Computed values

[revPBE+D3(BJ)] Al3Cu2AgO6 [C2/m], -0.5% biaxial strain parallel to (001): mean electron effective mass = 0.62 m_e
[PBEsol] Nb2LiNaO6 [R3]: computed smallest direct gap = 3.154 eV
[MACE-MPA-0+D3(BJ) (machine-learned potential)] ZnCd2MgO4 [P3m1], -4.5% biaxial (0001) strain at constant perpendicular cell length: energy relative to the unstrained cell = 41.59 meV/atom, mean in-plane stress, positive in tension = -11.61 GPa
[PET-OMat-S (machine-learned potential)] HfSi [P63/mmc]: volume = 20.1 Å³/atom; vs lab value: HfSi (Pnma): volume = 16.97 Å³/atom (diffraction)
[r2SCAN] Ge6SeTe5 [Cm], -1% biaxial strain parallel to (001): lattice constant a = 7.661 Å, lattice constant b = 4.109 Å, lattice constant c = 20.60 Å, density = 5.912 g/cm³, mean distance to the nearest neighbour = 2.757 Å, shortest distance from Ge to its first shell of neighbours = 2.619 Å
[LDA] ordered Hf0.5Zr0.5O2 [P-4m2], -1.5% biaxial strain parallel to (001): energy relative to the unstrained cell = 10.15 meV/atom, mean in-plane stress, positive in tension = -9.911 GPa
[PBEsol+D3(BJ)] NaRbO [P4/nmm] (remark: doubtful: it includes the strain energy of another functional's geometry): formation energy = -0.93 eV/atom
[PET-OMAD-S (machine-learned potential)] GeBi2Sb2S7 [P3m1] (remark: doubtful: it includes the strain energy of another functional's geometry): formation energy = -0.30 eV/atom
[PBE+rVV10L+U] TiZrPbSrO6 [F-43m], +3.6% biaxial strain parallel to (001): computed smallest direct gap = 2.682 eV
[PET-MAD-S 1.6+D3(BJ) (machine-learned potential)] ZnCaAsI [R3m] (remark: doubtful: it relaxed to a cell whose proportions differ from the given one's by over 8%): volume = 27.4 Å³/atom
[PBE] Au4In3Sn [Pmm2], -3.6% uniaxial strain along [001], other dimensions held: density of states within about 0.2 eV of the Fermi level = 0.314 states/eV per atom, uniaxial stress, positive in tension = -4.325 GPa
[MACE-MPA-0 (machine-learned potential)] Au3Ba2Sb3O8 [R32], pressure: 2.5 GPa: volume = 16.5 Å³/atom